Simulation summary

formula  symmetry  system  theory  result  expt.
TaIrCo2  P4/mmm  Ti substituting for Ta, 25% Ti  DFT (PBEsol)  lattice constant a 3.700 Å; c-axis lattice parameter 3.656 Å; mean dopant–neighbour distance over the 12 closest atoms 2.593 Å; relative change in mean atomic volume -1.148 %  -
C15 HfZn2  Fd-3m  Ta substituting for Hf, 25% Ta  r2SCAN meta-GGA  lattice constant a 7.219 Å; mean dopant–neighbour distance over the 16 closest atoms 3.010 Å; relative change in mean atomic volume -2.383 %  -
ordered Cd$_{0.5}$Zn$_{0.5}$Cl$_{2}$  -  freestanding sheet  DFT (PBE)  lattice constant a 3.734 Å; lattice parameter b 6.510 Å; average nearest-neighbour interatomic distance 2.525 Å; distance between the outermost atomic planes 2.848 Å; Zn–neighbour distance averaged over the 6 closest atoms 2.512 Å  -
monoclinic ordered Sc$_{0.75}$In$_{0.25}$N  P2/c  -  r2SCAN meta-GGA  lattice constant a 5.561 Å; lattice parameter b 6.438 Å; c-axis lattice parameter 5.581 Å; conventional unit-cell parameter β 109.5 deg  -
hexagonal LaAuGe  P6$_{3}$mc  -  DFT (PBEsol)  lattice constant a 4.476 Å; c-axis lattice parameter 7.932 Å; ρ 9.860 g cm⁻³; average nearest-neighbour interatomic distance 2.779 Å; smallest interatomic separation 2.609 Å  a = 4.462, c = 8.161 Å (diffraction)
Si  -  substitutional antimony, 3.12% Sb substitution  r2SCAN meta-GGA  lattice constant a 5.466 Å; mean dopant–neighbour distance over the 4 closest atoms 2.569 Å; relative change in mean atomic volume 1.478 %  -
cubic VNiSi  F$\bar{4}$3m  iron substitutional on nickel, 12.5% Fe substitution  DFT (PBEsol)  lattice constant a 5.411 Å; mean dopant–neighbour distance over the 8 closest atoms 2.316 Å; relative change in mean atomic volume -0.534 %  -
monoclinic Hf$_{2}$CN  C2/m  -  r2SCAN meta-GGA  lattice constant a 10.75 Å; lattice parameter b 3.243 Å; c-axis lattice parameter 5.614 Å  -
eta2-AlCu  -  tin substitutional on aluminum (next to 6 Al and 6 Cu), 20% Sn substitution  r2SCAN meta-GGA  lattice constant a 12.36 Å; lattice parameter b 4.114 Å; c-axis lattice parameter 7.047 Å; mean dopant–neighbour distance over the 12 closest atoms 2.811 Å; relative change in mean atomic volume 6.605 %  -
monoclinic Al$_{4}$SiO$_{8}$  C2/m  nitrogen substitutional on oxygen (next to 4 Al), 6.25% N substitution  DFT (PBE)  lattice constant a 12.08 Å; lattice parameter b 2.891 Å; c-axis lattice parameter 9.174 Å; mean dopant–neighbour distance over the 4 closest atoms 2.014 Å; relative change in mean atomic volume 1.140 %  -
LiCl  P63mc  -  DFT (PBE)  lattice constant a 3.933 Å; c-axis lattice parameter 6.284 Å; ρ 1.672 g cm⁻³; average nearest-neighbour interatomic distance 2.390 Å; smallest interatomic separation 2.390 Å  LiCl (P63mc): a = 3.852, c = 6.118 Å (film, 223 K, powder X-ray diffraction); LiCl (rock-salt, Fm-3m): density 2.068 g/cm³ (298 K)
tetragonal ordered Hf$_{0.125}$Zr$_{0.875}$N  I4/mmm  tin substitutional on zirconium (site 3 of 3), 7.14% Sn substitution  DFT (PBE)  lattice constant a 4.615 Å; c-axis lattice parameter 18.44 Å; mean dopant–neighbour distance over the 6 closest atoms 2.357 Å; relative change in mean atomic volume 1.631 %  -
monoclinic ordered Mg$_{0.5}$Zn$_{0.5}$O  Cm  manganese substitutional on magnesium (site 1 of 2), 1/9 substitution  r2SCAN meta-GGA  lattice constant a 5.644 Å; lattice parameter b 9.776 Å; c-axis lattice parameter 5.178 Å; mean dopant–neighbour distance over the 4 closest atoms 2.041 Å; relative change in mean atomic volume 0.719 %  -
monoclinic Co$_{2}$PtNi$_{3}$Si$_{6}$  Pm  -  DFT (PBE)  lattice constant a 5.664 Å; lattice parameter b 3.303 Å; c-axis lattice parameter 7.792 Å  -
monoclinic Li$_{2}$MnFeV$_{2}$O$_{8}$  C2/m  -  DFT (PBEsol)  lattice constant a 8.488 Å; lattice parameter b 5.709 Å; c-axis lattice parameter 6.189 Å  -
monoclinic In$_{2}$GaAsP$_{2}$  Cc  -  r2SCAN meta-GGA  lattice constant a 7.131 Å; lattice parameter b 12.36 Å; c-axis lattice parameter 7.092 Å; ρ 4.908 g cm⁻³; average nearest-neighbour interatomic distance 2.447 Å; conventional unit-cell parameter β 109.2 deg  -
cubic Ag$_{3}$AsO$_{4}$  P$\bar{4}$3n  tin substitutional on arsenic, 1/4 substitution  DFT (PBE)  lattice constant a 6.237 Å; mean dopant–neighbour distance over the 4 closest atoms 1.994 Å; relative change in mean atomic volume 0.292 %  -
monoclinic Hg$_{3}$Zn$_{2}$SeTe$_{4}$  Cm  -  DFT (PBEsol)  lattice constant a 7.657 Å; lattice parameter b 4.420 Å; c-axis lattice parameter 18.30 Å  -
trigonal Pb$_{2}$SnSe$_{3}$  P$\bar{3}$m1  -  r2SCAN meta-GGA  lattice constant a 4.332 Å; c-axis lattice parameter 10.63 Å  -
cubic ordered Al$_{0.25}$In$_{0.75}$N  P$\bar{4}$3m  -  r2SCAN meta-GGA  lattice constant a 4.837 Å  -
rhombohedral CdZn$_{5}$O$_{6}$  R3  -  DFT (PBEsol)  lattice constant a 5.717 Å; c-axis lattice parameter 15.89 Å  -
orthorhombic ordered Sn$_{0.3125}$Ge$_{0.6875}$  Pmm2  arsenic substitutional on germanium (site 3 of 7), 4.55% As substitution  DFT (PBEsol)  lattice constant a 4.221 Å; lattice parameter b 16.90 Å; c-axis lattice parameter 5.967 Å; mean dopant–neighbour distance over the 4 closest atoms 2.603 Å; relative change in mean atomic volume 0.816 %  -
hexagonal HfWN$_{2}$  P$\bar{6}$m2  -  DFT (PBEsol)  lattice constant a 2.920 Å; c-axis lattice parameter 5.845 Å; ρ 15.02 g cm⁻³; average nearest-neighbour interatomic distance 2.191 Å; smallest interatomic separation 2.148 Å  -
trigonal Ti$_{3}$Nb$_{3}$Al$_{2}$C$_{4}$  P$\bar{3}$m1  hafnium substitutional on titanium (6-fold site), 16.7% Hf substitution  DFT (PBEsol)  lattice constant a 3.102 Å; c-axis lattice parameter 18.73 Å; mean dopant–neighbour distance over the 6 closest atoms 2.277 Å; relative change in mean atomic volume 1.645 %  -